Simulation summary

orthorhombic Ca2CdO3 (Immm)
functional: DFT (PBEsol)
theoretical min. direct gap: 2.560 eV

orthorhombic YLuO3 (Pnma), (001) in-plane biaxial strain of +3%
functional: hybrid DFT (HSE06)
theoretical min. direct gap: 5.881 eV

orthorhombic SnSi3O8 (Cmmm)
functional: WC
theoretical min. direct gap: 3.349 eV

orthorhombic Al6P5As (C222)
functional: WC
theoretical min. direct gap: 1.407 eV

scheelite-type ScVO4 (I41/a)
functional: DFT (PBEsol)
theoretical min. direct gap: 2.349 eV
measured: ScVO4 (I41/amd): optical gap = 3.49 eV (77 K, lowest band of the luminescence excitation spectrum)

trigonal Mg4GeSiO8 (P3m1), at the lattice parameters of Mg4SnSiO8
functional: DFT-LDA
theoretical min. direct gap: 3.566 eV

tetragonal Mg2STe (I-42d), at p = 3 GPa
functional: r²SCAN0
theoretical min. direct gap: 4.461 eV

orthorhombic Al2BAs2Sb (Imm2)
functional: HISS+SOC
theoretical min. direct gap: 2.358 eV